{"formula": "white tin (Sn)", "case": "-1.5% uniaxial strain along [110]", "xc": "GFN1-xTB (tight binding)", "cell volume per atom [Å³/atom]": 22.2, "measured": "unstrained Sn (I41/amd): volume = 27.06 Å³/atom (298 K, diffraction)"}
{"formula": "orthorhombic Ti2AgAl3", "sg": "Cmmm", "case": "-1.5% biaxial strain in the (010) plane", "xc": "HSE06", "cell volume per atom [Å³/atom]": 15.8}
{"formula": "cubic LiAg2Al", "sg": "Fm-3m", "xc": "r2SCAN+SOC", "cell volume per atom [Å³/atom]": 15.5, "measured": "volume = 15.74 Å³/atom (diffraction)"}
{"formula": "tetragonal CsLiHgS2", "sg": "I-4m2", "xc": "rSCAN", "cell volume per atom [Å³/atom]": 26.1}
{"formula": "BaCuF4", "sg": "P4/mbm", "xc": "GGA-PBEsol", "cell volume per atom [Å³/atom]": 16.1, "measured": "BaCuF4 (Cmc21): volume = 14.46 Å³/atom (diffraction)"}
{"formula": "monoclinic Ni4TeS3", "sg": "Pm", "case": "-0.75% uniaxial strain along [100]", "xc": "rVV10", "cell volume per atom [Å³/atom]": 17.9}
{"formula": "SrCuAs", "sg": "P63/mmc", "xc": "TM", "cell volume per atom [Å³/atom]": 21.8}
{"formula": "tetragonal FePt2Ni", "sg": "P4/mmm", "case": "+1% biaxial strain in the (001) plane", "xc": "GGA-PBEsol", "cell volume per atom [Å³/atom]": 13.3}
{"formula": "monoclinic BaZnCu2", "sg": "C2/m", "xc": "r²SCAN", "cell volume per atom [Å³/atom]": 22.3}
{"formula": "tetragonal Ti3Zn2In", "sg": "P4/mmm", "xc": "r2SCAN+SOC", "cell volume per atom [Å³/atom]": 16.4}
{"formula": "tetragonal Li2MgGeTe4", "sg": "I-4", "case": "+2% biaxial strain in the (001) plane", "xc": "GGA-PBEsol", "cell volume per atom [Å³/atom]": 31.0}
{"formula": "tetragonal NaLiSO4", "sg": "I-4", "xc": "GGA-PBEsol", "cell volume per atom [Å³/atom]": 13.6, "measured": "NaLiSO4 (P31c): volume = 11.83 Å³/atom (296 K, diffraction)"}
{"formula": "tetragonal MgGa2SiN4", "sg": "I-42m", "xc": "LDA", "cell volume per atom [Å³/atom]": 10.7}
{"formula": "tetragonal NaCa2PO", "sg": "P4/mmm", "xc": "HSE06", "cell volume per atom [Å³/atom]": 18.9}
{"formula": "cubic Co2ZnSn", "sg": "Fm-3m", "case": "+2.4% biaxial strain in the (110) plane", "xc": "r²SCAN", "cell volume per atom [Å³/atom]": 13.6}
{"formula": "hexagonal LaPdAs", "sg": "P6_3/mmc", "xc": "TM", "cell volume per atom [Å³/atom]": 21.8}
{"formula": "trigonal CsPbInCl6", "sg": "P312", "case": "-2.4% uniaxial strain along [11-20]", "xc": "HSE06", "cell volume per atom [Å³/atom]": 37.7}
{"formula": "BaNi2Cd", "sg": "R-3m", "xc": "GGA-PBEsol", "cell volume per atom [Å³/atom]": 22.1}
{"formula": "TiIrGe", "sg": "F-43m", "xc": "GGA-PBEsol", "cell volume per atom [Å³/atom]": 17.1}
{"formula": "MgV2O6", "sg": "C2/m", "case": "-1.6% biaxial strain in the (001) plane", "xc": "GGA-PBEsol", "remark": "doubtful: this method may have relaxed the cell to another structure than the given one", "cell volume per atom [Å³/atom]": 12.9, "measured": "unstrained MgV2O6 (C2/m): volume = 11.28 Å³/atom (diffraction)"}
{"formula": "orthorhombic In3Al2P4Sb", "sg": "Imm2", "xc": "GGA-PBEsol", "cell volume per atom [Å³/atom]": 24.9}
{"formula": "Zn2SeS", "sg": "P-4m2", "case": "1 + 1 superlattice", "xc": "PET-OMat-S (machine-learned potential)", "cell volume per atom [Å³/atom]": 21.9}
{"formula": "hexagonal Zr4InAl", "sg": "P-6m2", "xc": "MACE-MPA-0 (machine-learned potential)", "cell volume per atom [Å³/atom]": 21.4}
{"formula": "Cs4Au2PSb", "sg": "Amm2", "xc": "r²SCAN", "cell volume per atom [Å³/atom]": 38.9}